1. wurtzite AlN, ε_[11̄00] = +1%, uniaxial: PBEsol volume 10.5 Å³/atom; vs experimental value: unstrained AlN (P63mc): volume 10.43 Å³/atom (diffraction)